Computed values

cubic PbTiO3 (Pm-3m)
functional: r²SCAN+SOC
shear modulus (Hill average): 105.8 GPa
Young's modulus (Hill average): 269.2 GPa
elastic constant C11: 333.1 GPa
elastic constant C12: 129.3 GPa
elastic constant C44: 108.4 GPa
measured: C11 = 234 GPa (cubic paraelectric, 783 K), C44 = 62 GPa (cubic paraelectric, 783 K); PbTiO3 (P4mm): Young's modulus = 81 GPa (298 K)

δ′-niobium(III) nitride
functional: PET-MAD-S 1.6 (machine-learned potential)
shear modulus (Hill average): 217.2 GPa
Young's modulus (Hill average): 516.2 GPa
energy relative to the I41md structure: 185.3 meV/atom
measured: NbN (hexagonal epsilon-NbN, P63/mmc): shear modulus = 200.5 GPa (ceramic, 300 K, ultrasonic interferometry); NbN (hexagonal): Young's modulus = 480 GPa

In<sub>2</sub>GaPAs<sub>2</sub> (I-4m2)
functional: PET-MAD-S 1.6 (machine-learned potential)
shear modulus (Hill average): 31.11 GPa
Young's modulus (Hill average): 79.63 GPa
elastic constant C11: 107.3 GPa
elastic constant C12: 25.21 GPa
elastic constant C13: 47.31 GPa
elastic constant C33: 88.79 GPa

NaInF4 (R-3m)
functional: DFT-PBE
shear modulus (Hill average): 22.91 GPa
Young's modulus (Hill average): 60.70 GPa
elastic constant C11: 100.6 GPa
elastic constant C12: 61.92 GPa
elastic constant C13: 31.92 GPa

YGaN<sub>2</sub> (P3m1)
functional: MACE-MPA-0 (machine-learned potential)
shear modulus (Hill average): 35.28 GPa
Young's modulus (Hill average): 94.30 GPa
elastic constant C11: 136.8 GPa
elastic constant C12: 70.26 GPa
elastic constant C13: 78.00 GPa
elastic constant C33: 139.6 GPa

In<sub>8</sub>Te<sub>2</sub>Se<sub>3</sub>S<sub>3</sub> (Cm)
functional: PET-OMat-S+D3(BJ) (machine-learned potential)
shear modulus (Hill average): 12.29 GPa
Young's modulus (Hill average): 31.93 GPa
Poisson's ratio (Hill average): 0.298

rhombohedral Bi2Se3 (R-3m)
functional: GFN1-xTB (tight binding)
shear modulus (Hill average): 16.65 GPa
Young's modulus (Hill average): 44.26 GPa
elastic constant C11: 82.46 GPa
elastic constant C12: 33.41 GPa
elastic constant C13: 30.90 GPa
elastic constant C33: 47.89 GPa
measured: Bi2Se3 (R-3m): Young's modulus = 70 GPa (360 nm film on c-plane sapphire, nanoindentation)

Sn<sub>3</sub>Y (Pm-3m)
functional: DFT (LDA)
shear modulus (Hill average): 22.84 GPa
Young's modulus (Hill average): 61.83 GPa
elastic constant C11: 86.85 GPa
elastic constant C12: 62.11 GPa
elastic constant C44: 34.41 GPa
Poisson's ratio (Hill average): 0.353

TaTi<sub>3</sub>HfN<sub>5</sub> (R3m)
functional: SevenNet-l3i5 (machine-learned potential)
shear modulus (Hill average): 106.5 GPa
Young's modulus (Hill average): 282.0 GPa
elastic constant C11: 398.1 GPa
elastic constant C12: 186.7 GPa
elastic constant C13: 215.6 GPa
elastic constant C33: 383.0 GPa

HfTi<sub>5</sub>CN<sub>5</sub> (P3m1)
functional: GFN1-xTB (tight binding)
shear modulus (Hill average): 112.1 GPa
Young's modulus (Hill average): 288.4 GPa
elastic constant C11: 380.7 GPa
elastic constant C12: 157.6 GPa
elastic constant C13: 144.0 GPa
elastic constant C33: 371.5 GPa

SrLi<sub>2</sub> (Fd-3m)
functional: PET-OMat-S (machine-learned potential)
shear modulus (Hill average): 2.30 GPa
Young's modulus (Hill average): 6.52 GPa
elastic constant C11: 13.64 GPa
elastic constant C12: 12.08 GPa
elastic constant C44: 4.57 GPa
Poisson's ratio (Hill average): 0.414

hafnium(IV) sulfide (P-3m1), on the lattice of HfSe2
functional: PBE+D3(BJ)
shear modulus (Hill average): 18.12 GPa
Young's modulus (Hill average): 40.72 GPa
elastic constant C11: 114.7 GPa
elastic constant C12: 13.84 GPa
elastic constant C13: -2.30 GPa

SnSi<sub>7</sub> (P-43m)
functional: DFT-PBE
shear modulus (Hill average): 53.72 GPa
Young's modulus (Hill average): 131.3 GPa
elastic constant C11: 133.4 GPa
elastic constant C12: 51.24 GPa
elastic constant C44: 64.30 GPa

YNbInC (P63mc)
functional: SevenNet-0 (machine-learned potential)
shear modulus (Hill average): 36.29 GPa
Young's modulus (Hill average): 97.86 GPa
elastic constant C11: 144.2 GPa
elastic constant C12: 70.25 GPa
elastic constant C13: 92.21 GPa
elastic constant C33: 189.6 GPa

Sn<sub>2</sub>CdSSe<sub>2</sub> (P3m1)
functional: r²SCAN+rVV10
shear modulus (Hill average): 25.06 GPa
Young's modulus (Hill average): 66.03 GPa
elastic constant C11: 96.23 GPa
elastic constant C12: 44.78 GPa
elastic constant C13: 46.25 GPa
elastic constant C33: 77.83 GPa

beta-trisilicon tetranitride (P6<sub>3</sub>/m), started as P63/m
functional: vdW-DF
shear modulus (Hill average): 121.7 GPa
Young's modulus (Hill average): 308.4 GPa
elastic constant C11: 387.5 GPa
elastic constant C12: 170.0 GPa
elastic constant C13: 89.90 GPa
measured: shear modulus = 121 GPa (ceramic, hot-pressed NC-132, with sintering additive, uncorroded), Young's modulus = 320 GPa (β, ceramic, hot-pressed), C11 = 433 GPa (single crystal, Brillouin scattering), C12 = 195 GPa (β, single crystal), C13 = 127 GPa (β, single crystal)

MoWS<sub>3</sub>O (P1)
functional: CHGNet 0.3.0 (machine-learned potential)
shear modulus (Hill average): 35.68 GPa
Young's modulus (Hill average): 94.37 GPa
highest zone-centre vibration of the computed cell: 541.2 cm⁻¹
Poisson's ratio (Hill average): 0.323
longitudinal speed of sound in a polycrystal: 4.660 km/s
transverse speed of sound in a polycrystal: 2.385 km/s

strontium titanium trioxide (P4mm)
functional: rigid-ion Morse (force field)
remark: doubtful
shear modulus (Hill average): 96.31 GPa
Young's modulus (Hill average): 242.8 GPa
Poisson's ratio (Hill average): 0.261
longitudinal speed of sound in a polycrystal: 7.675 km/s
transverse speed of sound in a polycrystal: 4.368 km/s
elastic Debye temperature: 630.1 K
measured: SrTiO3 (Pm-3m): Young's modulus = 267 GPa, Poisson's ratio = 0.236, Debye temperature = 515 K (from heat capacity below 9 K, on a single crystal); SrTiO3 (perovskite, Pm-3m): shear modulus = 117 GPa (isotropic aggregate value), longitudinal speed of sound = 8.03 km/s (isotropic aggregate value), transverse speed of sound = 4.77 km/s (isotropic aggregate value)

Ta<sub>3</sub>Nb<sub>2</sub>C<sub>5</sub> (C2/m)
functional: PET-MAD-S 1.6 (machine-learned potential)
shear modulus (Hill average): 125.7 GPa
Young's modulus (Hill average): 320.7 GPa
Poisson's ratio (Hill average): 0.275
longitudinal speed of sound in a polycrystal: 5.883 km/s
transverse speed of sound in a polycrystal: 3.276 km/s
elastic Debye temperature: 485.8 K

HfBa<sub>2</sub>O<sub>4</sub> (I4/mmm), at 4 GPa
functional: PET-OMAD-S (machine-learned potential)
shear modulus (Hill average): 63.20 GPa
Young's modulus (Hill average): 164.0 GPa
elastic constant C11: 265.8 GPa
elastic constant C12: 66.73 GPa
elastic constant C13: 79.60 GPa
elastic constant C33: 232.1 GPa

NbTa<sub>2</sub>C<sub>3</sub> (P-6)
functional: PET-OMat-S (machine-learned potential)
shear modulus (Hill average): 120.4 GPa
Young's modulus (Hill average): 311.5 GPa
elastic constant C11: 377.6 GPa
elastic constant C12: 194.5 GPa
elastic constant C13: 137.1 GPa
elastic constant C33: 585.0 GPa

Zr<sub>2</sub>Hf<sub>2</sub>C<sub>3</sub>P (R-3m)
functional: PET-MAD-S 1.6 (machine-learned potential)
shear modulus (Hill average): 136.7 GPa
Young's modulus (Hill average): 330.8 GPa
elastic constant C11: 365.9 GPa
elastic constant C12: 94.97 GPa
elastic constant C13: 109.6 GPa
elastic constant C33: 352.3 GPa

GaSc<sub>6</sub>N<sub>7</sub> (R-3m)
functional: PET-OMAD-S+D3(BJ) (machine-learned potential)
shear modulus (Hill average): 145.8 GPa
Young's modulus (Hill average): 357.0 GPa
elastic constant C11: 437.0 GPa
elastic constant C12: 113.7 GPa
elastic constant C13: 102.8 GPa
elastic constant C33: 429.0 GPa

WC-type zirconium monosulfide
functional: DFT (LDA)
shear modulus (Hill average): 98.80 GPa
Young's modulus (Hill average): 246.5 GPa
elastic constant C11: 242.7 GPa
elastic constant C12: 102.1 GPa
elastic constant C13: 118.6 GPa
elastic constant C33: 315.8 GPa

nickel monosilicide (P6<sub>3</sub>/mmc), started as NiAs type
functional: GFN1-xTB (tight binding)
shear modulus (Hill average): 23.18 GPa
Young's modulus (Hill average): 64.05 GPa
Poisson's ratio (Hill average): 0.382
measured: NiSi (Pnma): Young's modulus = 132 GPa (average in polycrystalline thin film)

cadmium germanium nitride (P3m1)
functional: PET-OMat-S (machine-learned potential)
shear modulus (Hill average): 46.40 GPa
Young's modulus (Hill average): 122.5 GPa
elastic constant C11: 156.9 GPa
elastic constant C12: 73.68 GPa
elastic constant C13: 78.86 GPa
elastic constant C33: 276.9 GPa

CSi<sub>5</sub>N<sub>8</sub> (I-4)
functional: PET-MAD-S 1.6 (machine-learned potential)
shear modulus (Hill average): 175.3 GPa
Young's modulus (Hill average): 435.1 GPa
elastic constant C11: 419.3 GPa
elastic constant C12: 221.3 GPa
elastic constant C13: 199.8 GPa
elastic constant C33: 438.5 GPa

NbSiC<sub>2</sub> (P3m1)
functional: SevenNet-0 (machine-learned potential)
shear modulus (Hill average): 63.90 GPa
Young's modulus (Hill average): 173.8 GPa
elastic constant C11: 312.5 GPa
elastic constant C12: 150.8 GPa
elastic constant C13: 164.9 GPa
elastic constant C33: 280.9 GPa

Mg<sub>4</sub>Hg<sub>2</sub>Se<sub>3</sub>Te<sub>3</sub> (P3m1)
functional: r²SCAN+D3(BJ)
shear modulus (Hill average): 13.07 GPa
Young's modulus (Hill average): 35.73 GPa
elastic constant C11: 63.22 GPa
elastic constant C12: 38.89 GPa
elastic constant C13: 31.74 GPa
elastic constant C33: 69.88 GPa

zinc-blende GaP (F-43m)
functional: AM05
shear modulus (Hill average): 54.01 GPa
Young's modulus (Hill average): 133.2 GPa
elastic constant C11: 134.6 GPa
elastic constant C12: 57.27 GPa
elastic constant C44: 67.57 GPa
measured: shear modulus = 58 GPa (zincblende, isotropic polycrystal average), Young's modulus = 142 GPa, C11 = 141.2 GPa (zincblende, single crystal, 300 K, n-type, 1-8e16 cm-3), C12 = 62.53 GPa (single crystal, 300 K), C44 = 70.47 GPa (zincblende, single crystal, 300 K, n-type, 1-8e16 cm-3)

CoNi3GeSi3 (Pm)
functional: PET-OMat-S (machine-learned potential)
shear modulus (Hill average): 66.31 GPa
Young's modulus (Hill average): 175.2 GPa
Poisson's ratio (Hill average): 0.321
longitudinal speed of sound in a polycrystal: 6.197 km/s
transverse speed of sound in a polycrystal: 3.179 km/s
elastic Debye temperature: 458.0 K

V<sub>3</sub>Bi<sub>3</sub>N<sub>8</sub> (Pm)
functional: PET-OMat-S (machine-learned potential)
shear modulus (Hill average): 21.48 GPa
Young's modulus (Hill average): 56.97 GPa
Poisson's ratio (Hill average): 0.326
longitudinal speed of sound in a polycrystal: 3.587 km/s
transverse speed of sound in a polycrystal: 1.822 km/s
elastic Debye temperature: 239.5 K